DFT results

| Formula | Space group | Case | experimental value | Theory | Remark | Result |
|---|---|---|---|---|---|---|
| Zn5MgO6 | R3 | Cu incorporated on the Zn sublattice (site 3 of 3), site fraction 1/10 | - | HSE06 | doubtful | calculated largest eigenvalue gap in the neighborhood of the Fermi level 2.480 eV |
| rhombohedral TiBaO3 | - | - | TiBaO3 (tetragonal, P4mm): band gap 3.26 eV (298 K) | PBE | - | calculated largest eigenvalue gap in the neighborhood of the Fermi level 2.623 eV; calculated gap between the highest occupied and lowest unoccupied levels 2.623 eV |
| WSSe | P-6m2 | neutral S vacancy (site 2 of 2), 48-atom cell | WSSe (P3m1): optical gap 1.84 eV (film, 1 layer, photoluminescence band centre) | PBE0@PBE | - | calculated largest eigenvalue gap in the neighborhood of the Fermi level 1.487 eV; calculated gap between the highest occupied and lowest unoccupied levels 1.487 eV |
| SnBi2CoO6 | R3 | - | - | HSE06 | doubtful | calculated largest eigenvalue gap in the neighborhood of the Fermi level 3.037 eV |
| CuPt-ordered Ga2PAs | - | - | GaP0.5As0.5 (alloy, F-43m): band gap 2.05 eV | revPBE+D3(BJ) | - | calculated largest eigenvalue gap in the neighborhood of the Fermi level 0.741 eV; calculated gap between the highest occupied and lowest unoccupied levels 0.741 eV |
| Ag2CsI3 | Cmcm | neutral Cu interstitial, 24-atom supercell | - | PBE | - | calculated largest eigenvalue gap in the neighborhood of the Fermi level 1.351 eV; calculated gap between the highest occupied and lowest unoccupied levels 0.000 eV |
| CaGe2O5 | P-1 | - | - | PBE0 | - | calculated largest eigenvalue gap in the neighborhood of the Fermi level 4.901 eV; calculated gap between the highest occupied and lowest unoccupied levels 4.901 eV |
| LiOH | P4/nmm | Mn incorporated on the Li sublattice, 1-in-8 doping, with -1% equibiaxial strain parallel to (001) | - | HSE06 | doubtful: the moment doesn't fit the electron count, so bands are partly filled on this k-mesh | calculated largest eigenvalue gap in the neighborhood of the Fermi level 2.050 eV; calculated gap between the highest occupied and lowest unoccupied levels 0.000 eV; net magnetic moment of the simulation cell (spin only) 4.25 Bohr magnetons; highest spin magnetic moment among all atomic sites 4.097 Bohr magnetons |
| rhombohedral Al4C3 | - | - | band gap 2.3 eV (single crystal, optical absorption) | HSE06 | - | calculated largest eigenvalue gap in the neighborhood of the Fermi level 2.153 eV; calculated gap between the highest occupied and lowest unoccupied levels 2.153 eV |
| Ge7Si3 | P1 | - | - | PBE0 | - | calculated largest eigenvalue gap in the neighborhood of the Fermi level 1.611 eV; calculated gap between the highest occupied and lowest unoccupied levels 1.611 eV |
| Ti3ZrO8 | P2/m | neutral missing O atom (site 2 of 4), 48-atom supercell | - | r²SCAN0 | - | calculated largest eigenvalue gap in the neighborhood of the Fermi level 2.856 eV; calculated gap between the highest occupied and lowest unoccupied levels 1.663 eV; net magnetic moment of the simulation cell (spin only) 2 Bohr magnetons; highest spin magnetic moment among all atomic sites 0.724 Bohr magnetons |
| Bi2Sb2SeSTe4 | - | neutral missing Te atom (site 4 of 4) in a sheet, 20-atom supercell | - | PBE0@PBE | - | calculated largest eigenvalue gap in the neighborhood of the Fermi level 0.980 eV; calculated gap between the highest occupied and lowest unoccupied levels 0.980 eV |